Calculated properties

| formula | space group | case | method | remark | result | measured |
|---|---|---|---|---|---|---|
| beta-ZrSi | Cmcm | - | RPA@r²SCAN | - | heat of formation -0.9 eV atom⁻¹ | ZrSi (phase not stated): formation enthalpy = -35.4 kcal/mol (298 K) |
| C26H12Br4GaS14 | P21/m | - | r²SCAN+D3(BJ) | - | density of states within about 0.4 eV of the Fermi energy 0.054 states/eV per atom | - |
| tetragonal AgNi2SbTe4 | I-42m | - | LDA | doubtful: it includes the strain energy of another functional's geometry | heat of formation 0.1 eV atom⁻¹ | - |
| monoclinic Y2Re2CSi2 | C2/m | - | MACE-MPA-0 (machine-learned potential) | - | average volume per atom 17 A^3/atom | - |
| tetragonal MgScSn6 | P4/mmm | - | PET-OMat-S (machine-learned potential) | - | heat of formation -0.2 eV atom⁻¹ | - |
| cubic Rb2NaNF6 | Fm-3m | at the lattice parameters of Cs2NaNF6 | HSE06 | - | calculated minimum direct band gap 4.275 eV | - |
| tetragonal CuZnHgBSe4 | I-4 | - | PET-OMAD-S (machine-learned potential) | - | G_VRH 28.74 GPa; Young's modulus E in the Hill approximation 76.00 GPa; elastic stiffness constant C11 100.8 GPa; elastic stiffness constant C12 62.26 GPa; elastic stiffness constant C13 58.23 GPa; elastic stiffness constant C33 86.16 GPa | - |
| Sc6TeO12 | R-3 | - | SOGGA11 | doubtful: it includes the strain energy of another functional's geometry | heat of formation -2.6 eV atom⁻¹ | - |
| MoW5Ir4Ni2 | Cm | +2.4% biaxial strain in the (001) plane, other dimensions held | HSE06 | - | calculated energy gap 0.0 eV | - |
| C8H8N2O2 | C2/c | - | rVV10 | - | minimum optical phonon frequency ω_min at the Γ point (imaginary modes negative) 65.98 1/cm | - |
| orthorhombic Cs2K2HfSe4 | C222 | - | LDA | - | me* 0.44 m_0 | - |
| V9Nb2 | C2/m | at 12 GPa | r2SCAN | - | longest Nb bond length in the first coordination shell 2.628 angstrom; volumetric change -5.615 % | - |
| ScInS2 | P63/mmc | +1% biaxial strain in the (10-10) plane | LDA | doubtful | me* 0.42 m_0 | - |
| Sb5P | - | sheet | PBEsol | - | heat of formation 0.2 eV atom⁻¹ | - |
| VFeCoGa | F-43m | +1.6% uniaxial strain along [001], other dimensions held | SevenNet-l3i5 (machine-learned potential) | - | E_strain 2.118 meV atom⁻¹; stress along the uniaxial loading direction (positive for tension) 3.536 GPa | - |
| triclinic C6H4ClNO2 | P1 | pressurized to 2 GPa | r²SCAN+D3(BJ) | - | me* 2.71 m_0 | - |
| monoclinic Sr4PbSnS6 | C2/m | - | r2SCAN | - | median photon energy of the optical transitions 4.934 eV | - |
| trigonal TlNiAlF6 | P312 | (0001) biaxial strain, ε = +2.4% | WC | - | largest single-site spin moment (m_max) 1.701 μ_B | - |
| monoclinic C2P2O6Te2 | C2/c | pressurized to 6 GPa | HSE06+D3 | - | calculated energy gap 2.5 eV | - |
| ScGeBiTe4 | - | freestanding sheet, under an in-plane biaxial strain of +0.5% | GW (G0W0 from PBEsol) | doubtful: the step to a band edge, which was taken from another method's bands, may not hold here | calculated minimum direct band gap 1.382 eV | - |
| rhombohedral Pb3In4O9 | R32 | at the lattice parameters of Ba3In4O9 | r2SCAN | - | hole effective mass mh* harmonically averaged over directions 1.735 m_0 | - |
| trigonal PbHgZn2Se4 | P3m1 | - | HSE06 | - | calculated energy gap 1.5 eV | - |
| cubic YNiZn4 | F-43m | - | r2SCAN | - | reflectance (589 nm) 63.20 %; real refractive index (589 nm) 3.303; extinction coefficient at 589 nm 4.169; real refractive index (193 nm) 0.987; extinction coefficient at 193 nm 1.690 | - |
| rhombohedral CdMg3S3Te | R3m | - | PBEsol | - | elastic stiffness constant C33 82.53 GPa; elastic stiffness constant C44 13.83 GPa; ν_VRH 0.362; longitudinal wave velocity of the polycrystalline aggregate 4.675 km s⁻¹; polycrystalline transverse sound velocity 2.174 km s⁻¹; θD from elastic constants 248.0 K | - |
| Si5Ge6C | P3m1 | -0.75% uniaxial strain along [0001] | r2SCAN | - | mean ε_trans 0.125 % | - |
| monoclinic Cs2BaCd2Te4 | C2/m | - | r2SCAN | - | average volume per atom 43 A^3/atom | - |
| ilmenite-type zinc metastannate | - | - | rigid-ion Morse (force field) | - | average volume per atom 11 A^3/atom | - |
| Cr6PdGa | Pm-3 | - | TM | - | density of states within about 0.2 eV of the Fermi energy 0.872 states/eV per atom | - |
| hexagonal barium sulfide | P6_3/mmc | - | PET-OMAD-S (machine-learned potential) | - | average volume per atom 31 A^3/atom | BaS (Fm-3m): volume = 32.58 Å³/atom (diffraction) |
| CrMg6 | Fm-3m | - | PBEsol | not the ground state | minimum optical phonon frequency ω_min at the Γ point (imaginary modes negative) -43.60 1/cm | - |
| monoclinic TaNbGaC | Pm | - | r2SCAN | - | heat of formation -0.6 eV atom⁻¹ | - |
| cubic Cr4NiGaS8 | F-43m | - | TM | doubtful | density of states within about 0.4 eV of the Fermi energy 0.364 states/eV per atom; degree of spin polarisation around EF 76.06 %; largest single-site spin moment (m_max) 2.809 μ_B | - |